Simulation summary

ZnAlON (Pca21, No. 29) by DD-RSH-CAM with spin-orbit coupling → offset of the lowest direct gap above the band gap calculated with DD-RSH-CAM 0.00 eV
TmMgGa (P-62m, No. 189) by r²SCAN+rVV10 → V/N 21.3 Å³/atom; vs measured: volume 21.75 Å³/atom (diffraction)
InTeS (P21/c, No. 14) by a fit to the RPA's screening (on r²SCAN's bands) → screening wave vector 1.20 Å⁻¹
2H-lead iodide by r²SCAN+rVV10 → incompressibility 14 GPa; vs measured: bulk modulus 15.3 GPa
Ni2Mo3O8 (P63mc) by r²SCAN+U → V/N 10.9 Å³/atom
hafnium silicate (HfSiO4) (I41/amd, No. 141), gap: HSE06, wavelength: 266, thickness: 500 by r²SCAN with independent particles and HSE06's gap → spread in the absorption edge across light polarizations 0.00 eV, α(266 nm) 0.00 per μm, maximum theoretical power conversion efficiency (PCE) of a solar absorber layer 500 nm thick 0.0 %, IPA optical dielectric constant 3.46, Abbe number (νd) 62.3; vs measured: HfSiO4 (phase not stated): electronic permittivity 3.8
SrCa4O5 (R-3m) by r²SCAN → incompressibility 111 GPa
Tm4Mn4Sn7 (I4/mmm) by r²SCAN → density 8.63 g/cc, energy above the lowest-energy combination of other phases -12 meV per atom, Fermi-level density of states 0.31 per eV per atom